Computed values

Hf₂WTiO₈ (space group Pm) by PW91 (remark: doubtful: it includes the strain energy of another functional's geometry) -> heat of formation -2.92 eV/atom
In₂B₄N₅P (space group P3m1) by LDA (remark: doubtful: it includes the strain energy of another functional's geometry) -> heat of formation 0.17 eV/atom
NbZr₂Mo₃N₆ (space group P3m1) by MACE-MPA-0 (machine-learned potential) -> heat of formation -0.79 eV/atom
YSc2AlN4 (space group Cmme) by PET-OMAD-S (machine-learned potential) -> heat of formation -1.66 eV/atom
GeSn₂C₂ (space group R3m) by vdW-DF -> heat of formation 0.91 eV/atom
ordered CdS₀.₅Se₀.₅ (space group Cm) by MACE-MPA-0 (machine-learned potential) -> heat of formation -0.64 eV/atom
Li₂HgSiTe₄ (space group I4̄2m) by MACE-MPA-0+D3(BJ) (machine-learned potential) -> heat of formation -0.40 eV/atom
WMo (space group Cmmm) by LDA -> heat of formation -0.01 eV/atom
Mn₆AuGaC₂ (space group P4/mmm) by PBE -> heat of formation -0.11 eV/atom
AlN, sheet by PW91 -> heat of formation -0.91 eV/atom
SrSc₂ZrO₆ (space group R32) by PBE -> heat of formation -3.23 eV/atom
Nb₃Co₂NiSi₃ (space group P3m1) by PET-OMat-S (machine-learned potential) -> heat of formation -0.31 eV/atom
Ga5P2As2Sb (space group Imm2) by r²SCAN -> heat of formation -0.40 eV/atom
GdCuInO₄ (space group I4mm) by PBEsol -> heat of formation -1.92 eV/atom
Sr₂PbRuO₆ (space group P4/mmm) by r²SCAN (remark: doubtful: it includes the strain energy of another functional's geometry) -> heat of formation -1.88 eV/atom
In3GaAlSb5 (space group Cm) by revPBE+D3(BJ) (remark: doubtful: it includes the strain energy of another functional's geometry) -> heat of formation -0.02 eV/atom
La₂TiInO₆ (space group R3̄) by LDA (remark: doubtful: it includes the strain energy of another functional's geometry) -> heat of formation -3.14 eV/atom
SnAlS₂F (space group P4/mmm) by PET-MAD-S 1.6 (machine-learned potential) -> heat of formation -1.48 eV/atom
ordered Hf₀.₅Zr₀.₅N (space group C2/m) by PBEsol -> heat of formation -1.97 eV/atom
Sr₂ZrNbO₆ (space group P4/mmm) by r²SCAN -> heat of formation -3.35 eV/atom
PbCd₃S₄ (space group R3m) by LDA -> heat of formation -0.56 eV/atom
SnSiO4 (space group P2) by SevenNet-0+D3(BJ) (machine-learned potential) -> heat of formation -2.12 eV/atom
GeSSe, isolated sheet by PBE -> heat of formation -0.14 eV/atom
Cs5NaSe3 (space group P-62m) by PBE -> heat of formation -0.96 eV/atom
PbSi5 (space group P3m1) by LDA (remark: doubtful: it includes the strain energy of another functional's geometry) -> heat of formation 0.22 eV/atom
A15 Nb3Ga (space group Pm-3n) by PET-OMat-S (machine-learned potential) -> heat of formation -0.17 eV/atom
ordered Si₀.₂₅Ge₀.₇₅ (space group P4̄m2) by PET-OMAD-S (machine-learned potential) -> heat of formation 0.01 eV/atom
ordered PbSe₀.₂₅S₀.₇₅ (space group Pm3̄m) by PET-OMat-S (machine-learned potential) -> heat of formation -0.55 eV/atom
germanium disulfide (space group P4₂/nmc) by r²SCAN (remark: doubtful: it includes the strain energy of another functional's geometry) -> heat of formation -0.38 eV/atom [observed: GeS2 (P21/c): formation enthalpy -125 kJ/mol (at 298 K, by fluorine bomb calorimetry)]
TaNbMo₂O₁₁ (space group R3m) by PBE (remark: doubtful: it includes the strain energy of another functional's geometry) -> heat of formation -2.31 eV/atom
BaAl₂SnO₆ (space group P4/mmm) by BLYP (remark: doubtful: it includes the strain energy of another functional's geometry) -> heat of formation -2.43 eV/atom
GaAlO₃ (space group R3m) by PBE -> heat of formation -2.39 eV/atom